When a slab model of the (001) surface of Fe$_{5}$Ni$_{6}$Ge (approximately 10 Å thick, indexed in the unit cell of the ordered structure) is calculated with HSE06, the electron work function is 4.47 eV.

We ran r²SCAN+rVV10 on the (100) Nb$_{6}$NiCu surface (I4/mmm, no. 139) (slab thickness = 11.6 Å) and found that its electron work function is 4.47 eV.

We ran r2SCAN on D019 Fe3Ge (P63/mmc) and found that its electronic density of states near the Fermi level (within about 0.4 eV) is 0.573 states/eV per atom, its spin polarization near E$_{F}$ is -27.30 % and its maximum atom-resolved spin moment is 2.636 μB. As measured, Fe3Ge (P63/mmc) has an ordered moment of 2 μB (hexagonal kagome, Mn3Sn type, for Fe).

When the (11-20) surface of TaNiGa (P-6m2) (8.2 Å film) is calculated with PBEsol+DMFT, the maximum dynamically screened moment of a d shell in the paramagnetic state is 0.111 μB, the largest instantaneous d-shell magnetic moment is 1.044 μB and the quasiparticle mass enhancement 1/Z is 1.164.

We ran MS-PBEl on the $\mathrm{As_{C}}$ defect (site 2 of 7) in Sn$_{2}$Si$_{6}$C$_{7}$Ge (Cm, no. 8) (site fraction 1/14) and found that its electronic density of states near the Fermi level (within about 0.4 eV) is 0.108 states/eV per atom.

We ran BEEF-vdW on the (010) Pb$_{5}$CdS$_{6}$ surface (C2/m, no. 12) (slab thickness = 6.2 Å) (remark: doubtful: it includes the strain energy of another functional's geometry) and found that its specific surface energy is 0.57 J m-2.

When Ir$_{4}$MgCd$_{2}$Si (Amm2, no. 38) is calculated with HSE12s, the electronic density of states near the Fermi level (within about 0.4 eV) is 0.241 states/eV per atom and the mixing energy relative to Ir$_{4}$Cd$_{3}$Si and Ir$_{4}$Mg$_{3}$Si in the I4/mmm structure is -12.64 meV per atom.

When LaRhGeO (P4/nmm, no. 129) is calculated with r2SCAN, the mean atomic volume is 18.5 Å3/atom.